When monoclinic ScMo<sub>2</sub>O<sub>6</sub> in P2<sub>1</sub>/c is calculated with hybrid DFT (HSE06), the largest atomic magnetic moment is 0.48 μB, the net magnetization is 0.00 T and the energetic preference for ferromagnetism over the lowest-lying alternative ordering is -9 meV per magnetic atom. We ran r²SCAN+rVV10 on rhombohedral Ba<sub>2</sub>Ni<sub>2</sub>Zn in R-3m (remark: the magnetic order is undecided) and found that its largest atomic magnetic moment is 0.09 μB, its net magnetization is 0.08 T and its abs((N_↑ − N_↓)/(N_↑ + N_↓)) at E<sub>F</sub> is 5 %. When cubic La<sub>3</sub>TiO in Pm-3m is calculated with DFT (PBEsol), the largest atomic magnetic moment is 1.12 μB, the net magnetization is 0.00 T, the abs((N_↑ − N_↓)/(N_↑ + N_↓)) at E<sub>F</sub> is 0.00 % and the energetic preference for ferromagnetism over the lowest-lying alternative ordering is -17 meV per magnetic atom. We ran DFT (r2SCAN) on Zr6Fe16Si7 in I4/mmm and found that its largest atomic magnetic moment is 2.49 μB, its net magnetization is 0.00 T, its abs((N_↑ − N_↓)/(N_↑ + N_↓)) at E<sub>F</sub> is 0.00 % and its energetic preference for ferromagnetism over the lowest-lying alternative ordering is -22 meV per magnetic atom. When tetragonal Zr<sub>4</sub>FePt in I422 is calculated with DFT (r2SCAN), the largest atomic magnetic moment is 2.56 μB, the net magnetization is 0.22 T, the abs((N_↑ − N_↓)/(N_↑ + N_↓)) at E<sub>F</sub> is 22 % and the energetic preference for ferromagnetism over the lowest-lying alternative ordering is 11 meV per magnetic atom. When orthorhombic MnIn<sub>6</sub>Bi<sub>2</sub> in Amm2 is calculated with r²SCAN+rVV10, the largest atomic magnetic moment is 3.85 μB, the net magnetization is 0.00 T, the abs((N_↑ − N_↓)/(N_↑ + N_↓)) at E<sub>F</sub> is 0.00 % and the energetic preference for ferromagnetism over the lowest-lying alternative ordering is -42 meV per magnetic atom. We ran DFT (r2SCAN) on Ca2CoIrO6 in P21/c and found that its largest atomic magnetic moment is 2.64 μB, its net magnetization is 0.00 T and its energetic preference for ferromagnetism over the lowest-lying alternative ordering is -24 meV per magnetic atom. We ran DFT (r2SCAN) on tetragonal GdZnAsO in P4/nmm and found that its largest atomic magnetic moment is 6.85 μB, its net magnetization is 0.00 T and its energetic preference for ferromagnetism over the lowest-lying alternative ordering is -5 meV per magnetic atom. When SrGd2Se4 in I-42d is calculated with DFT (r2SCAN), the largest atomic magnetic moment is 7.00 μB, the net magnetization is 0.00 T and the energetic preference for ferromagnetism over the lowest-lying alternative ordering is -3 meV per magnetic atom. We ran r²SCAN+U+rVV10 on trigonal TlMn<sub>2</sub>Cl<sub>6</sub> in P-31m and found that its largest atomic magnetic moment is 4.40 μB, its net magnetization is 0.00 T and its energetic preference for ferromagnetism over the lowest-lying alternative ordering is -14 meV per magnetic atom. We ran DFT (r2SCAN) on rhombohedral Ni<sub>15</sub>O<sub>16</sub> in R-3m (remark: the magnetic order is undecided) and found that its largest atomic magnetic moment is 1.59 μB, its net magnetization is 0.00 T, its abs((N_↑ − N_↓)/(N_↑ + N_↓)) at E<sub>F</sub> is 100 % and its energetic preference for ferromagnetism over the lowest-lying alternative ordering is -127 meV per magnetic atom. When cubic NaSr<sub>7</sub> in Fm-3m is calculated with DFT (r2SCAN), the largest atomic magnetic moment is 0.08 μB, the net magnetization is 0.04 T, the abs((N_↑ − N_↓)/(N_↑ + N_↓)) at E<sub>F</sub> is 12 % and the energetic preference for ferromagnetism over the lowest-lying alternative ordering is 11 meV per magnetic atom. When NiSbO4 in I41md is calculated with DFT (r2SCAN), the largest atomic magnetic moment is 1.01 μB, the net magnetization is 0.19 T, the abs((N_↑ − N_↓)/(N_↑ + N_↓)) at E<sub>F</sub> is 100 % and the energetic preference for ferromagnetism over the lowest-lying alternative ordering is 48 meV per magnetic atom. When Ti2GdNaO6 in Pmn2_1 is calculated with r²SCAN+U (remark: the magnetic order is undecided), the largest atomic magnetic moment is 6.87 μB, the net magnetization is 0.73 T and the energetic preference for ferromagnetism over the lowest-lying alternative ordering is 0.0 meV per magnetic atom. When monoclinic Co<sub>2</sub>(CO<sub>3</sub>)(OH)<sub>2</sub> in P2<sub>1</sub>/c is calculated with r²SCAN+U, the largest atomic magnetic moment is 2.62 μB, the net magnetization is 0.00 T and the energetic preference for ferromagnetism over the lowest-lying alternative ordering is -15 meV per magnetic atom. In experiments on Co2NbGa (L2_1, Fm-3m), the saturation moment per atom is 0.347 μB. When cubic Co<sub>2</sub>NbGa in F-43m is calculated with DFT (r2SCAN), the largest atomic magnetic moment is 1.77 μB, the net magnetization is 0.00 T, the abs((N_↑ − N_↓)/(N_↑ + N_↓)) at E<sub>F</sub> is 0.00 % and the energetic preference for ferromagnetism over the lowest-lying alternative ordering is -80 meV per magnetic atom. When tetragonal SrCeSi<sub>4</sub> in I-4m2 is calculated with DFT (r2SCAN) (remark: the magnetic order is undecided), the largest atomic magnetic moment is 0.96 μB, the net magnetization is 0.00 T and the abs((N_↑ − N_↓)/(N_↑ + N_↓)) at E<sub>F</sub> is 0.00 %. When rhombohedral PbBi<sub>6</sub>O<sub>12</sub> in R-3 is calculated with r²SCAN+rVV10 (remark: the magnetic order is undecided), the largest atomic magnetic moment is 0.15 μB, the net magnetization is 0.08 T, the abs((N_↑ − N_↓)/(N_↑ + N_↓)) at E<sub>F</sub> is 57 % and the energetic preference for ferromagnetism over the lowest-lying alternative ordering is 2 meV per magnetic atom. When tetragonal Fe<sub>8</sub>Ga in I4/mmm is calculated with DFT (r2SCAN), the largest atomic magnetic moment is 2.78 μB, the net magnetization is 2.26 T, the abs((N_↑ − N_↓)/(N_↑ + N_↓)) at E<sub>F</sub> is 40 % and the energetic preference for ferromagnetism over the lowest-lying alternative ordering is 218 meV per magnetic atom. When monoclinic Er<sub>2</sub>Mn<sub>2</sub>C<sub>3</sub> in C2/m is calculated with DFT (r2SCAN) (remark: 4f moments left out), the largest atomic magnetic moment is 1.73 μB, the net magnetization is 0.00 T, the abs((N_↑ − N_↓)/(N_↑ + N_↓)) at E<sub>F</sub> is 0.00 % and the energetic preference for ferromagnetism over the lowest-lying alternative ordering is -118 meV per magnetic atom. We ran DFT (r2SCAN) on cubic V<sub>3</sub>Fe<sub>3</sub>C in Fd-3m and found that its largest atomic magnetic moment is 2.50 μB, its net magnetization is 0.67 T, its abs((N_↑ − N_↓)/(N_↑ + N_↓)) at E<sub>F</sub> is 6 % and its energetic preference for ferromagnetism over the lowest-lying alternative ordering is 90 meV per magnetic atom. In the lab, VFe (CuZn type, Pm-3m) shows a saturation moment per atom of 0.49 μB (0 K, ordered state). In the lab, VFe (Pm-3m) shows an ordered moment of 0.9 μB (for Fe, ordered alloy, sublattice average, slight atomic disorder, neutron diffraction). When cubic VFe in Fd-3m is calculated with DFT (r2SCAN), the largest atomic magnetic moment is 2.37 μB, the net magnetization is 0.47 T and the abs((N_↑ − N_↓)/(N_↑ + N_↓)) at E<sub>F</sub> is 70 %. We ran r²SCAN+U on monoclinic RbYMnWO<sub>6</sub> in P2<sub>1</sub> and found that its largest atomic magnetic moment is 4.03 μB, its net magnetization is 0.00 T and its energetic preference for ferromagnetism over the lowest-lying alternative ordering is -4 meV per magnetic atom. In experiments on MnTe (P63/mmc), the ordered moment is 4.35 μB (single crystal, for Mn, single-crystal neutron diffraction at 90 K). When cubic MnTe in F-43m is calculated with DFT (r2SCAN), the largest atomic magnetic moment is 4.36 μB, the net magnetization is 0.00 T and the energetic preference for ferromagnetism over the lowest-lying alternative ordering is -100 meV per magnetic atom. When NiS2 (Pa-3) is measured, the ordered moment is 1.17 μB (for Ni, 4.2 K, neutron powder diffraction). When pyrite-type NiS<sub>2</sub> is calculated with DFT (r2SCAN), the largest atomic magnetic moment is 1.31 μB, the net magnetization is 0.00 T and the energetic preference for ferromagnetism over the lowest-lying alternative ordering is -90 meV per magnetic atom. We ran r²SCAN+U on orthorhombic CaZnFe<sub>2</sub>Ti<sub>4</sub>O<sub>12</sub> in Immm (remark: the magnetic order is undecided) and found that its largest atomic magnetic moment is 3.42 μB, its net magnetization is 0.45 T and its energetic preference for ferromagnetism over the lowest-lying alternative ordering is 0.0 meV per magnetic atom. We ran r²SCAN+U on triclinic MgMnB<sub>2</sub>O<sub>5</sub> in P-1 and found that its largest atomic magnetic moment is 4.14 μB, its net magnetization is 0.00 T and its energetic preference for ferromagnetism over the lowest-lying alternative ordering is -14 meV per magnetic atom. When Sr2InOsO6 (P21/c) is measured, the ordered moment is 1.77 μB (for Os, by neutron diffraction). When monoclinic Sr<sub>2</sub>InOsO<sub>6</sub> in P2<sub>1</sub>/c is calculated with DFT (r2SCAN), the largest atomic magnetic moment is 1.38 μB, the net magnetization is 0.00 T and the energetic preference for ferromagnetism over the lowest-lying alternative ordering is -14 meV per magnetic atom. We ran r²SCAN+U on CaFe3Si4O12 in C2 and found that its largest atomic magnetic moment is 3.51 μB, its net magnetization is 0.00 T and its energetic preference for ferromagnetism over the lowest-lying alternative ordering is -1 meV per magnetic atom. We ran DFT (r2SCAN) on hexagonal VIrBe<sub>4</sub> in P6<sub>3</sub>mc and found that its largest atomic magnetic moment is 1.41 μB, its net magnetization is 0.36 T, its abs((N_↑ − N_↓)/(N_↑ + N_↓)) at E<sub>F</sub> is 46 % and its energetic preference for ferromagnetism over the lowest-lying alternative ordering is 33 meV per magnetic atom. We ran DFT (r2SCAN) on zircon-type SmCrO<sub>4</sub> (remark: 4f moments left out; the magnetic order is undecided) and found that its largest atomic magnetic moment is 0.76 μB, its net magnetization is 0.14 T, its abs((N_↑ − N_↓)/(N_↑ + N_↓)) at E<sub>F</sub> is 100 % and its energetic preference for ferromagnetism over the lowest-lying alternative ordering is 1 meV per magnetic atom. We ran r²SCAN+U on cubic Cs<sub>2</sub>NaFeF<sub>6</sub> in Fm-3m and found that its largest atomic magnetic moment is 4.10 μB, its net magnetization is 0.00 T and its energetic preference for ferromagnetism over the lowest-lying alternative ordering is -1 meV per magnetic atom.